Na2SrPbI6 (space group R3, no. 146)
functional: PBEsol+D3
remark: without LO-TO splitting
highest optical phonon frequency at Γ: 166 cm⁻¹

titanium arsenide (space group P4/nmm, no. 129)
functional: HISS
lowest optical phonon frequency at Γ (imaginary shown as negative): 81.79 cm⁻¹

WTaGeSi3 (space group Amm2)
functional: r2SCAN meta-GGA
volume: 14.3 Å³ per atom

triclinic CaGe2O5
functional: PET-OMat-S (machine-learned potential)
remark: without LO-TO splitting
highest optical phonon frequency at Γ: 807 cm⁻¹

LaCo2GeP (space group I4mm, no. 107)
functional: BLYP
net spin moment: 0.29 μB/atom

wurtzite boron phosphide, -0.8% [0001] uniaxial strain
functional: PET-OMAD-S+D3(BJ) (machine-learned potential)
lattice thermal conductivity at 300 K, averaged over x, y and z: 503.1 W/m·K
phonon thermal conductivity κ_ph in the plane normal to c at 300 K: 540.6 W/m·K
c-axis lattice thermal conductivity at 300 K: 428.2 W/m·K
isotropic average of the lattice thermal conductivity tensor at 300 K in the absence of isotopic disorder: 551.6 W/m·K
measured: unstrained BP (F-43m): thermal conductivity = 540 W/(m K), thermal conductivity = 490 W/(m K) (295 K, time-domain thermoreflectance); unstrained BP (cubic, F-43m): thermal conductivity = 500 W/(m K) (298 K)

CdNiC2O6 (space group R-3, no. 148)
functional: vdW-DF-cx
remark: doubtful: it includes the strain energy of another functional's geometry
formation energy: -1.31 eV atom⁻¹

Ga2Al2PSb3 (space group Fmm2)
functional: PET-OMat-S (machine-learned potential)
formation energy: -0.21 eV atom⁻¹

rhodium (space group P63/mmc, no. 194), (0001) biaxial strain, ε = -2%
functional: r2SCAN meta-GGA
remark: doubtful
mean Fermi speed: 4.544 10⁵ m/s

In2MnZnF6 (space group Fm-3m, no. 225), (110) biaxial strain, ε = -2%
functional: OFR2
net spin moment: 0.50 μB/atom

Hf3Ni2Ga (space group P4/mmm, no. 123)
functional: PET-OMat-S (machine-learned potential)
formation energy: -0.40 eV atom⁻¹

HfTaNb (space group Imma, no. 74)
functional: r2SCAN meta-GGA
density of states N(E) averaged over approximately E_F ± 0.2 eV: 1.779 states/eV per atom
intraband plasma frequency ω_p (isotropic average): 4.114 eV
direction-averaged ρλ: 8.349 10⁻¹⁶ Ω m²

YZn (space group Cmcm), on the lattice of YAl
functional: PET-OMat-S (machine-learned potential)
lowest optical phonon frequency at Γ (imaginary shown as negative): 87.48 cm⁻¹

1T-tantalum diselenide (space group P-3m1, no. 164), +0.8% [11-20] uniaxial strain
functional: HSE06+D3(BJ)
calculated VBM–CBM gap: 0.00 eV
measured: unstrained TaSe2 (P63/mmc): band gap = 0 eV (a metal, no gap)

K2NaBi (space group F-43m, no. 216)
functional: DFT (PBEsol)
Hill-averaged shear modulus G_H: 7.60 GPa
Young's modulus (Voigt–Reuss–Hill average): 19.53 GPa
elastic constant C11: 21.24 GPa
elastic constant C12: 12.01 GPa
elastic constant C44: 10.63 GPa
ν_VRH: 0.284

BaSrLaRuO6 (space group R3, no. 146), uniaxially strained by +3% along [11-20], zero transverse strain
functional: SCAN0
remark: not the ground state
calculated VBM–CBM gap: 3.60 eV

La5YO9 (space group P3m1, no. 156)
functional: evGW0@r²SCAN
calculated VBM–CBM gap: 5.74 eV

YAsTe (space group P4/nmm, no. 129)
functional: AM05
density of states N(E) averaged over approximately E_F ± 0.2 eV: 0.344 states/eV per atom

VCoSi (space group F-43m, no. 216)
functional: MS2
calculated VBM–CBM gap: 0.97 eV

KNaLiAsS4 (space group I-4)
functional: DFT (PBEsol)
bulk modulus B: 26 GPa

Cd6Te3S2Se (space group Cm, no. 8)
functional: DFT (PBEsol)
formation energy: -0.48 eV atom⁻¹

CrPt2Pd (space group P4/mmm, no. 123)
functional: LDA+SOC
net spin moment: 0.64 μB/atom

K2InBiCl6 (space group R3, no. 146), [11-20], [0001] shear strain component = +2.25%
functional: r2SCAN meta-GGA
lowest optical phonon frequency at Γ (imaginary shown as negative): 45.65 cm⁻¹
orientationally averaged electronic relative permittivity ε_r,∞: 3.386
n_∞ (orientational average): 1.840

NbNiSi2 (space group P4/nmm, no. 129)
functional: r2SCAN meta-GGA
length of lattice vector a: 3.558 Å
cell length c: 8.678 Å
crystal density: 6.282 g/cc
mean nearest-neighbor separation: 2.444 Å

GaAl5N4P2 (space group P3m1, no. 156), under 1.5 GPa
functional: rMS-RPBEl
volume: 13.4 Å³ per atom

ordered WSi0.75Ge1.25 (space group Imm2, no. 44), under 5 GPa
functional: HISS+SOC
density of states N(E) averaged over approximately E_F ± 0.4 eV: 0.089 states/eV per atom

KCdIrH6 (space group F-43m)
functional: r2SCAN meta-GGA
lowest optical phonon frequency at Γ (imaginary shown as negative): 15.66 cm⁻¹

YGaCO (space group R-3m, no. 166)
functional: r2SCAN meta-GGA
electron band mass: 0.53 mₑ

ordered Mg0.5Zn0.5Zr (space group P4/mmm, no. 123)
functional: HSE06 hybrid DFT
volume: 20.0 Å³ per atom

LuNi4Au (space group F-43m, no. 216), constrained to the HfNi4Au lattice
functional: DFT (PBEsol)
density of states N(E) averaged over approximately E_F ± 0.2 eV: 1.013 states/eV per atom

K2ThCu2S4 (space group C2/m, no. 12), under 1.5 GPa
functional: HSE06 hybrid DFT
calculated VBM–CBM gap: 2.01 eV
measured: K2ThCu2S4 (C2/m) at ambient pressure: band gap = 2.17 eV (optical measurement)

defect zinc blende Si3P4
functional: M05
calculated VBM–CBM gap: 1.88 eV